Simulation summary

Formula, Symmetry, System, Functional, Remark, Result, experiment
CuInGeS4, #82, lattice fixed to that of CuInSiS4, DFT-r2SCAN, -, static dielectric constant 9.4, -
Pd3FeAg2, #123, -, DFT-PBEsol, doubtful: it relaxed to a cell whose proportions differ from the given one's by over 8%, elastic constant C13 143.7 GPa; elastic constant C33 209.6 GPa; elastic constant C44 80.88 GPa; largest spin moment on one atom 3.094 μB; Poisson's ratio (Hill average) 0.350; longitudinal speed of sound in a polycrystal 4.624 km/s, -
Al4NPAs2, #111, "(001) biaxial strain, ε = -2%", GFN1-xTB (tight binding), -, "energy relative to the unstrained cell 4.987 meV/atom; mean in-plane stress, positive in tension -2.160 GPa", -
MgPb2Sn2Se5, Imm2, -, MACE-MPA-0 (machine-learned potential), without LO-TO splitting, highest zone-center phonon 206 cm⁻¹, -
ZnAlAsS, R3m, -, PET-OMAD-S (machine-learned potential), -, elastic constant C44 30.83 GPa; Poisson's ratio (Hill average) 0.287; longitudinal speed of sound in a polycrystal 5.442 km/s; transverse speed of sound in a polycrystal 2.973 km/s; elastic Debye temperature 357.4 K, -
Hf2NbC3, #164, "ε_[0001] = +0.8%, uniaxial", MACE-MPA-0 (machine-learned potential), -, "energy relative to the unstrained cell 1.114 meV/atom; uniaxial stress, positive in tension 3.673 GPa", -
CsRbCl2, #123, -, DFT-PBEsol, -, electron effective mass 0.35 electron masses, -
LaAl2Ge2, #164, -, rev-vdW-DF2, -, volume 23.0 Å³ per atom, volume 22.43 Å³/atom (diffraction)
Nb3MoW, #63, -, PET-OMAD-S (machine-learned potential), -, formation energy -0.07 eV per atom, -
In4N3P, P3m1, -, PET-OMat-S (machine-learned potential), -, volume 18.4 Å³ per atom, -
Mg2AgZn2Hg, #12, -, HISS, -, volume 18.5 Å³ per atom, -
CaScP, #129, -, DFT-PBEsol, -, lowest optical phonon at the zone centre (negative if imaginary) 108.8 cm⁻¹; resistivity from phonons at 300 K (in the basal plane) 79.16 μΩ cm; resistivity from phonons at 300 K (along c) 125.0 μΩ cm; electron-phonon coupling constant λ 0.524; electrons' mean free path at 300 K 3.421 nm, -
Mg4SSe2Te, #160, -, DFT-r2SCAN, without LO-TO splitting, highest zone-center phonon 365 cm⁻¹, -
Lu2Hf2O5Se2, #139, -, DFT-r2SCAN, -, density 8.500 g/cm³; mean distance to the nearest neighbour 2.253 Å; lattice constant a 3.906 Å; lattice constant c 24.20 Å; mean distance from the Lu site to its 4 nearest neighbours 2.462 Å, -
sulfur(IV) oxide, #1, at a pressure of 1 GPa, rVV10, -, calculated band gap 2.29 eV, -
TaRu3Ge2, P4/mmm, -, DFT-r2SCAN, -, lowest optical phonon at the zone centre (negative if imaginary) 80.83 cm⁻¹, -
Al6P2As3Sb, P-4m2, -, DFT-r2SCAN, doubtful, hole mass (harmonic mean over directions) 0.409 m_e, -
cadmium germanium nitride, #119, -, HISS, -, calculated band gap 1.40 eV, -
TiSnS4, #156, "-3% (0001) biaxial strain, out-of-plane dimension fixed", r2SCAN+D3(BJ), -, lowest optical phonon at the zone centre (negative if imaginary) 30.02 cm⁻¹, -
Al3TiRh4, #123, lattice fixed to that of Mg3TiRh4, DFT-PBEsol, -, lowest optical phonon at the zone centre (negative if imaginary) 112.4 cm⁻¹, -
SnGe3, #160, "(0001) biaxial strain, ε = +1%", DFT-r2SCAN, -, volume 26.3 Å³ per atom, -
Sr2AgAuPSb, #8, -, r2SCAN+D4, -, volume 25.6 Å³ per atom, -
Cu2ZnI4, #121, "ε_[100] = +1%, uniaxial", DFT-r2SCAN, -, lattice constant c 11.87 Å; density 5.278 g/cm³; mean distance to the nearest neighbour 2.618 Å; shortest distance from I to its first shell of neighbours 2.615 Å; longest distance from I to its first shell of neighbours 2.632 Å; mean transverse strain -0.340 %, -
NbNi2Mg, #123, -, SCAN, -, formation energy -0.15 eV per atom, -